rev-vdW-DF2 predicts that Pd₃SeS₅ (space group R3) has a density of states within about 0.2 eV of the Fermi level of 0.352 states/eV per atom.
DFT-PBEsol gives BaTaCoO6 (space group P312) (spins parallel) a lattice constant a of 5.117 Å, a lattice constant c of 5.671 Å, a density of 6.111 g/cm³ and a mean distance to the nearest neighbour of 1.955 Å.
DFT-PBEsol gives BaHfP2 (space group R-3m) a density of states within about 0.2 eV of the Fermi level of 0.194 states/eV per atom and a mean Fermi velocity of 5.573 10⁵ m/s.
PET-OMAD-S (machine-learned potential) gives chalcopyrite CdSiAs2 (space group I-42d) (+2% uniaxial strain along [001], other dimensions held) an energy relative to the unstrained cell of 2.553 meV/atom and a uniaxial stress, positive in tension of 1.689 GPa.
optB88-vdW gives Mo2Co3Si (space group P63/mmc) a density of states within about 0.4 eV of the Fermi level of 1.170 states/eV per atom.
MS2 predicts that SrPd₂SnP (space group I4mm) (+2.4% biaxial strain in the (001) plane) has a density of states within about 0.2 eV of the Fermi level of 0.405 states/eV per atom.
vdW-DF3-opt1 predicts that Al4GaN5 (space group I-4) has a hole mass (harmonic mean over directions) of 0.620 m_e.
Measurements on As2S3 (phase not stated) find a smallest direct gap of 2.8 eV (single crystal, absorption). r²SCAN0 gives orpiment (As₂S₃) a calculated smallest direct gap of 3.881 eV.
MACE-MPA-0 (machine-learned potential) gives HfPtGe (space group Pnma) (+1.5% biaxial strain in the (010) plane) a volume of 17.2 Å³ per atom.
HSE06+D3(BJ) predicts that C₈H₅ClN₄ (space group P1̄) has a calculated smallest direct gap of 3.941 eV.
DFT-PBEsol predicts that CrRu₅ (space group Cmmm) has a density of states within about 0.2 eV of the Fermi level of 1.200 states/eV per atom.
PET-OMAD-S (machine-learned potential) gives Sn₃Zn₃Se₅Te (space group P4mm) a lowest optical phonon at the zone centre (negative if imaginary) of -107.5 cm⁻¹.
optB88-vdW gives La₂AlSi (space group Amm2) (-4.5% biaxial strain in the (010) plane, other dimensions held) a density of states within about 0.2 eV of the Fermi level of 0.696 states/eV per atom, an energy relative to the unstrained cell of 50.25 meV/atom and a mean in-plane stress, positive in tension of -7.129 GPa.
DFT-HSE06 gives BaSrPbF₆ (space group Imm2) (+2% uniaxial strain along [100], other dimensions held) a mean distance to the nearest neighbour of 2.547 Å, a shortest distance from Sr to its first shell of neighbours of 2.527 Å and a longest distance from Sr to its first shell of neighbours of 2.599 Å.
DFT-r2SCAN gives ZnCdO₄ (space group P2₁/c) a calculated band gap of 2.37 eV.
LDA (VWN) predicts that WSb₂ (space group Pnnm) has a calculated band gap of 0.00 eV.
rMS-RPBEl predicts that ZrTaMo₄ (space group Cmmm) has a density of states within about 0.2 eV of the Fermi level of 0.529 states/eV per atom.
DFT-HSE06 predicts that Hf₃TiO₈ (space group Cmmm) (on the lattice of Hf3ZrO8) has a calculated smallest direct gap of 3.139 eV.
DFT-PBEsol gives Pb₂Cd₅SeTe₆ (space group R3m) (on the lattice of Pb2Ge5SeTe6) a mean distance to the nearest neighbour of 2.992 Å and a mean distance from the Cd site to its 6 nearest neighbours of 2.977 Å.
In experiments on unstrained C10H10F6IN2P (C2/m), the volume is 12.43 Å³/atom (170 K, diffraction). PET-OMAD-S+D3(BJ) (machine-learned potential) predicts that C10H10F6IN2P (space group C2/m) (-1.5% biaxial strain in the (100) plane) has a volume of 11.3 Å³ per atom.
DFT-r2SCAN predicts that Be₂CuScTe₄ (space group Ama2) has a hole mass (harmonic mean over directions) of 0.870 m_e and an energy relative to the I-42m order of 7.074 meV/atom.
PET-OMat-S (machine-learned potential) predicts that Al₃Co₄Ag (space group P3m1) has an energy of formation of 0.02 eV per atom.
DFT-PBEsol predicts that CrWFe₁₀ (space group Cm) has a density of states within about 0.4 eV of the Fermi level of 1.292 states/eV per atom.
r²SCAN-L predicts that C₃Si (space group Pmma) has a volume of 8.0 Å³ per atom.
DFT-PBEsol gives L10 MnGa (space group P4/mmm) (+3% uniaxial strain along [110]) (remark: not the ground state) a volume of 12.8 Å³ per atom.
r²SCAN+rVV10 predicts that Hf3W2Se9Te (space group P3m1) has a density of 8.121 g/cm³, a mean distance to the nearest neighbour of 2.628 Å, a lattice constant a of 3.628 Å, a lattice constant c of 31.24 Å and a mean distance from the W site to its 6 nearest neighbours of 2.624 Å.
DFT-r2SCAN predicts that HgMg₃S₃Te (space group R3m) (on the lattice of HgCd3S3Te) has a shear modulus (Hill average) of 18.66 GPa, a Young's modulus (Hill average) of 47.88 GPa, an elastic constant C11 of 66.92 GPa, an elastic constant C12 of 23.63 GPa and an elastic constant C13 of 19.49 GPa.
PET-OMat-S (machine-learned potential) gives Ba₃Pb₂Si₂ (space group Immm) an energy of formation of -0.41 eV per atom.
AM05 predicts that Rb₃K₂LiBi₂ (space group R3̄m) has a calculated smallest direct gap of 0.328 eV.
rVV10 predicts that Cr₂MoTe₆ (space group C2/m) (remark: doubtful) has an energy of formation of -0.08 eV per atom.
DFT-PBEsol gives Ta3Ge (space group I-4) a bulk modulus of 213 GPa.
DFT-r2SCAN gives SbBSe (space group R-3m) (+4.5% biaxial strain in the (0001) plane, other dimensions held) a calculated band gap of 0.00 eV.